At the DFT (PBEsol) level, VCo4Ga3 in Cmcm shows a density of states within about 0.4 eV of the Fermi level of 0.747 states/eV per atom, a spin polarisation near the Fermi level of 29.15 % and a largest spin moment on one atom of 0.547 μB.
At the DFT (PBEsol) level, ordered Hg0.5Zn0.5O in R-3m ((10-10) plane strained biaxially by -2.4%, remaining dimensions unchanged) (remark: doubtful) shows a hole mass (harmonic mean over directions) of 1.186 m_e.
At the SCAN level, Li2SrCrO4 in I-42m (remark: doubtful) shows a hole mass (harmonic mean over directions) of 5.280 m_e.
At the DFT (r2SCAN) level, a two-dimensional (2D) nanosheet of ordered Hf0.8Zr0.2Se2 (isotropic in-plane strain of +0.75%) shows a hole mass (harmonic mean over directions) of 0.203 m_e, an energy relative to the unstrained cell of 1.272 meV/atom and a mean in-plane stress, positive in tension of 0.648 N/m.
According to hybrid DFT (HSE06), LaIrCoO6 in P312 (at 2 gigapascals) has a largest spin moment on one atom of 1.531 μB.
According to DFT (PBEsol), RbAuCl4 in C2/c has a computed band gap of 2.0 eV. Measurements on it find an optical gap of 2.37 eV (layered ABX4 type, monoclinic, powder absorption spectroscopy).
According to DFT (PBEsol), Hf2NbGe2 in P4/mbm has a bulk modulus of 160 GPa.
At the DFT (r2SCAN) level, L21 Ni2CuSn ((111) plane strained biaxially by -2%) shows a volume of 13 Å³ per atom. In the lab, unstrained Ni2CuSn (Fm-3m) shows a volume of 13.05 Å³/atom (diffraction).
At the hybrid DFT (HSE06) level, BeCu2GeS4 in I-4 (-1.5% biaxial strain in the (001) plane) shows a computed band gap of 2.5 eV.
According to optPBE-vdW, Ni5SnSb in P4/mmm has an energy of formation of -0.1 eV per atom.
According to PBE0, CsBiCl6 in R-3m has a computed band gap of 2.6 eV.
According to DFT (PBEsol), L12 Ni3Sn (uniaxial [001] strain of -1.2%) has a mean Fermi velocity of 1.522 10⁵ m/s, an energy relative to the unstrained cell of 0.987 meV/atom and a uniaxial stress, positive in tension of -2.062 GPa.
According to PET-OMAD-S (machine-learned potential), Mg6ZnAl in P4/mmm has a shear modulus (Hill average) of 20.77 GPa, a Young's modulus (Hill average) of 53.07 GPa, an elastic constant C11 of 60.07 GPa, an elastic constant C12 of 29.38 GPa, an elastic constant C13 of 29.64 GPa and an elastic constant C33 of 60.57 GPa.
At the GFN1-xTB (tight binding) level, Cu2ZnCl4 in I-42m (remark: doubtful) shows a hole mass (harmonic mean over directions) of 4.684 m_e.
According to hybrid DFT (HSE06), RuCo3NiAg3 in P1 (P1 ordering, 47% unlike pairs) has a net moment of 1.1 μB per atom.
At the DFT (LDA) level, Ti6MoFe in I4/mmm (ε = +2.25% along [001], all other strain components zero) shows a density of states within about 0.2 eV of the Fermi level of 1.452 states/eV per atom.